{"formula": "La2Ir4GeAs3", "sg": "P-4m2", "xc": "r²SCAN", "volume [Å³ per atom]": 18.6}
{"formula": "Cu2TiF8", "sg": "C2/m", "xc": "r²SCAN", "elastic constant (C11) [GPa]": 142, "elastic constant (C12) [GPa]": 18.8, "elastic constant (C13) [GPa]": 39.3, "elastic constant (C22) [GPa]": 164, "elastic constant (C23) [GPa]": 54.4, "elastic constant (C33) [GPa]": 84.9}
{"formula": "Mn3Pt12Sb", "sg": "P4/mmm", "xc": "r²SCAN", "net magnetic moment [μB per atom]": 0.00}
{"formula": "Ba6Sn2P", "sg": "P21/c", "xc": "r²SCAN", "electrons outside the atoms per formula unit": 0.37}
{"formula": "Sc4Mg3Ag", "sg": "P4/mmm", "xc": "r²SCAN", "reflectance (450 nm) [%]": 54, "reflectance (550 nm) [%]": 55, "reflectance (633 nm) [%]": 54, "reflectance (650 nm) [%]": 54}
{"formula": "Ca3ZrNb2N6", "sg": "C2/m", "xc": "r²SCAN", "mean Bader charge (Ca) [e]": 1.39, "mean Bader charge (Zr) [e]": 2.22, "mean Bader charge (Nb) [e]": 2.20, "mean Bader charge (N) [e]": -1.80}
{"formula": "HfTiO4", "sg": "P1", "xc": "r²SCAN", "hydrostatic bulk modulus [GPa]": 175, "expt.": "HfTiO4 (columbite-type (alpha-PbO2), disordered cations, Pbcn): bulk modulus = 147 GPa (ceramic, 300 K, high-pressure x-ray diffraction)"}
{"formula": "Ag6AuIn2", "sg": "C2/m", "xc": "r²SCAN", "mean interband ε2 from 800 to 2500 nm": 31}
{"formula": "RaGdAgS3", "sg": "C2/m", "xc": "r2SCAN+rVV10", "Curie Weiss temperature [K]": -12}
{"formula": "Fr5BrF4", "sg": "C2/m", "xc": "r2SCAN+rVV10", "mean Bader basin volume (Fr) [Å³]": 40.6, "mean Bader basin volume (Br) [Å³]": 43.6, "mean Bader basin volume (F) [Å³]": 18.6}
{"formula": "Mn2RhIr", "sg": "I4/mmm", "xc": "r²SCAN", "mean interband ε2 from 800 to 2500 nm": 35}
{"formula": "Mg2RhO2(BO3)", "sg": "Pbam", "xc": "r²SCAN", "nearest neighbours (B–O) [Å]": 1.36, "nearest neighbours (Mg–O) [Å]": 1.96, "nearest neighbours (Rh–O) [Å]": 2.03}